Simulation summary

Ti3SnN (010) (Cmcm, orthorhombic) by r²SCAN => work function 4.57 eV
Ba2BiSbO6 (R-3, rhombohedral) by r2SCANh => calculated least direct gap 4.07 eV, density 7.47 g/cm³, energy above competing phases -38 meV/atom
VAs (Cmcm) by Meep, on r2SCAN => wire-grid extinction ratio at 365 nm 30.5 dB, wire-grid transmittance at 365 nm 65 %
Gd3AlO (P4/mbm, tetragonal), temperature: 300 by r²SCAN => share of the heat-carrying phonons' scattering that is by four-phonon collisions at 300 K by the Boltzmann equation in r2SCAN 8.9 %, free path beyond which half of the heat is carried at 300 K by the Boltzmann equation in r2SCAN 24.8 nm
chalcopyrite CuGaTe2, temperature: 300 by GGA-PBEsol => lattice thermal conductivity in its best direction at 300 K by the Boltzmann equation in PBEsol 12.89 W/(m K), mean lattice thermal conductivity with one isotope of each element at 300 K by the Boltzmann equation in PBEsol 13.15 W/(m K), share of the heat-carrying phonons' scattering that is by four-phonon collisions at 300 K by the Boltzmann equation in PBEsol 17.6 %, free path beyond which half of the heat is carried at 300 K by the Boltzmann equation in PBEsol 183.1 nm, lattice thermal conductivity along a at 300 K by the Boltzmann equation in PBEsol 12.89 W/(m K), lattice thermal conductivity along b at 300 K by the Boltzmann equation in PBEsol 12.89 W/(m K); vs experiment: thermal conductivity = 6.7 W/(m K) (300 K, less the electrons' part, lattice part)
NbVCo (Cmcm, orthorhombic), wavelength: 555, thickness: 200 by r²SCAN => least plasma energy over polarisations 1.91 eV, ratio of the second-greatest to the greatest of the three principal plasma energies 0.88, reflectance at 555 nm 60 %, plasmonic quality −ε1/ε2 at 555 nm 0.00, lightness L* 81.9, redness a* 1
Ni4Ga3Si (R3, rhombohedral) by r2SCAN, from the Fermi surface => mean plasma frequency 4.20 eV
HfFeAl (Cmcm, orthorhombic) by r²SCAN => largest atomic moment 2.40 μB, magnetisation 0.00 T, size of the spin polarisation at Fermi level 0.00 %, lead of parallel spins over the best other order -12 meV per magnetic atom
NbTe3 (Cmcm, orthorhombic) by r²SCAN => root-mean-square Fermi velocity 4.74 10⁵ m/s, mean plasma frequency within the layers in r2SCAN 3.65 eV
CsTlMnCl4 (001) (P4/nmm, tetragonal) by r2SCAN+U => ionization energy 5.16 eV
Ta4Ni3 (P6/mmm, hexagonal) by r²SCAN => spin polarisation of the current, negative for the minority spin 0.00 %, lowest plasma frequency of any direction 3.65 eV, highest plasma frequency of any direction 5.78 eV, resistivity times mean free path 9.4 10⁻¹⁶ Ω m², resistivity times mean free path, along the best axis 5.9 10⁻¹⁶ Ω m², resistivity times mean free path, along the worst axis 13.4 10⁻¹⁶ Ω m²
Cu2ZnSiTeS3 (Cm, monoclinic) by r²SCAN => calculated least direct gap 1.21 eV